According to SevenNet-0 (machine-learned potential), Rh3Mg2In (P4/mmm) (fixed Rh3Zn2In cell) has a C44 of 78.19 GPa, a polycrystalline Poisson's ratio ν (Hill average) of 0.380, a longitudinal sound speed in the polycrystalline material of 5.471 km/s, a polycrystalline shear wave velocity of 2.405 km/s and an elastic Debye temperature θ_D of 328.1 K.

According to r2SCAN meta-GGA, Li3RhH6 (C2/m) has a cell parameter a of 8.268 Å, a lattice constant b of 4.792 Å, a c-axis length of 4.785 Å, a mass density of 2.757 g/cm³, a mean nearest-neighbour (NN) spacing of 1.724 Å and a β angle of the conventional unit cell of 124.5 °.

At the LDA (VWN) level, MnIr2Zn (P4/mmm) (remark: not the ground state) shows a density of states within about 0.2 eV of the Fermi energy of 0.849 states/eV per atom, an average Fermi velocity of 4.004 10⁵ m/s and a max. atomic spin moment m_s of 0.000 μB.

According to rev-vdW-DF2, SbNS2Cl6 (Immm) (2 GPa) has a volume per atom of 23.1 A^3/atom. As measured, SbNS2Cl6 (Immm) at ambient pressure has a volume of 26.22 Å³/atom (diffraction).

According to DFT (PBEsol), ordered Cu4Sn0.5Ge0.5 (P422) (+1% axial strain in the [110] direction) has a volume per atom of 14.0 A^3/atom.

At the PET-OMat-S (machine-learned potential) level, MgCd5Se2Te4 (P3m1) shows a formation energy of -0.57 eV atom⁻¹.

According to SCAN, Sr2Pt4AgSb3 (P-4m2) (remark: doubtful) has a density of states within about 0.2 eV of the Fermi energy of 0.367 states/eV per atom.

At the MACE-MPA-0 (machine-learned potential) level, HfZr7C4N (R3m) shows a volume per atom of 15.7 A^3/atom.